First-principles data

Crystal  Space group  System  expt.  Theory  Remark  Result
In1 Pd2 Y2  P4/mbm  (100)-oriented surface, slab thickness = 7.7 Å  -  HSE  doubtful: it includes the strain energy of another functional's geometry  surface energy 1.4 J/m²
Ga2 Te5  Cmc21  -  -  rev-vdW-DF2  doubtful  hole mass (harmonic mean over directions) 0.301 m_e
Pt2Ni5Ga2  C2/m  -  -  BLYP  doubtful: it includes the strain energy of another functional's geometry  formation energy -0.2 eV per atom
Hf1 Pt1 Se6 Sn1  -  Sn-site vanadium in a sheet, 1 in every 4 substituted  -  GGA-PBEsol  -  net spin moment of the cell 1 μB; largest spin moment on one atom 1.101 μB
Al4 Pt1 Si1  P4/mmm  V_Pt^{0} defect, 24-atom simulation cell, with respect to the elemental phases  -  GGA-PBEsol  -  formation energy 4.6 eV
V8Mo  I4/mmm  (100) surface, 4.5 Å film  -  SevenNet-0 (machine-learned potential)  -  surface energy 3.3 J/m²
Hf2VRh5  Pbam  -  -  TASK  -  density of states within about 0.4 eV of the Fermi level 0.603 states/eV per atom
Pd1 Pt1 Zn4  C2/m  -  -  r2SCAN+SOC  -  calculated band gap 0.0 eV
Se2 Zr1  Pca21  -  -  LAK  -  mean electron effective mass 1.23 electron masses
TiV6Mo5  Cmmm  (010) surface, 6.5 Å film  -  GGA-PBEsol  -  surface energy 3.0 J/m²
Al3 Ca1 Pt1  Fmm2  -  -  r2SCAN+SOC  -  volume 20 Å³ per atom
Nb1 Si1 Ta1  Fmmm  (110)-oriented surface, slab thickness = 8.8 Å  -  optB88-vdW  doubtful: it includes the strain energy of another functional's geometry  surface energy 2.4 J/m²
Ag3 Rb1 Se2  P-3m1  -  -  HSE  -  lattice constant a 5.983 Å; lattice constant c 6.505 Å
Mn1 S4 Sn1  P2/m  isolated sheet, 2 ML  -  DFT-LDA  -  calculated band gap 0.0 eV
L12 CrPt3  Pm-3m  (311) surface, 7.0 Å film  -  GGA-PBEsol  -  net magnetic moment 0.7 μB per atom
As5 Co3 La3 Ni3 P1  P2  well-separated dopants  -  DFT-LDA  -  density of states within about 0.4 eV of the Fermi level 0.627 states/eV per atom
Au1 Cu1 Ge2 Sr1  I-4m2  (100)-oriented surface, slab thickness = 6.5 Å  -  HSEsol  doubtful: it includes the strain energy of another functional's geometry  surface energy 1.1 J/m²
Pd3Ag4  Immm  -  -  GGA-PBEsol  -  lowest optical phonon at the zone centre (negative if imaginary) 53.99 cm⁻¹
Cd4 Hg3 Te7  C2  Al_Cd defect (site 3 of 4), 1 in every 8 substituted  -  r²SCAN  -  lattice constant a 6.563 Å; lattice constant b 45.92 Å; lattice constant c 4.642 Å; mean distance from the doped site to its 4 nearest neighbours 2.671 Å; change in volume per atom -0.060 %
Ag2 F2 Se1 Sr2 Te1  P4mm  K_Sr defect (site 1 of 2), 1 in every 8 substituted  -  AM05  doubtful: it includes the strain energy of another functional's geometry  substitution energy 2.2 eV
Ag2 Cu3 In1  Cm  (010)-oriented surface, slab thickness = 6.1 Å  -  r²SCAN  -  calculated band gap 0.0 eV
Be1 Os1 Si1  I4mm  -  -  GGA-PBEsol  -  elastic Debye temperature 621.5 K
Ti2Sn  P63/mmc  Zr substituting for Ti (14-fold site), 1 in 24  -  HSE  -  density of states within about 0.4 eV of the Fermi level 0.431 states/eV per atom
PdNi7  P4/mmm  Au substituting for Pd, 25% Au  -  GGA-PBEsol  -  lattice constant a 2.528 Å; lattice constant c 13.85 Å; mean distance from the doped site to its 12 nearest neighbours 2.609 Å; change in volume per atom 0.769 %
Hf2 Li1 O6 Sc1  R3  Co_Li defect, 1 in every 4 substituted  -  TM  -  net spin moment of the cell 2 μB; largest spin moment on one atom 1.942 μB
hexagonal Cu3P  -  As_P defect, 1 in every 6 substituted  -  HISS  -  density of states within about 0.4 eV of the Fermi level 0.060 states/eV per atom
double perovskite NaMgLaWO6  C2/m  -  -  DD-RSH-CAM  -  calculated widest gap near the Fermi level 6.010 eV; calculated gap between filled and empty levels 6.010 eV
La1 O2 Sb1 Y1  I4mm  La_Y^{0} defect, 25-atom simulation cell, with respect to the elemental phases  -  HSE  doubtful: it includes the strain energy of another functional's geometry  formation energy 0.0 eV
KLaTi2O6  C2/m  F substituting for O (4-fold site), 1 in 18  -  DFT-LDA  -  net spin moment of the cell 0.967 μB; largest spin moment on one atom 0.545 μB
Al1 B1 N2  R3m  (11-20)-oriented surface, slab thickness = 8.5 Å  -  vdW-DF-cx  -  calculated band gap 2.4 eV
Co2 Fe2 Ni1  R3m  (11-20)-oriented surface, slab thickness = 6.2 Å  -  HSE  -  work function 3.9 eV
α-cristobalite SiO2  -  -  SiO2 (P42/mnm): optical gap = 8.75 eV (single crystal, 290 K, optical absorption threshold)  GW (G0W0 from r2SCAN)  -  calculated smallest direct gap 8.723 eV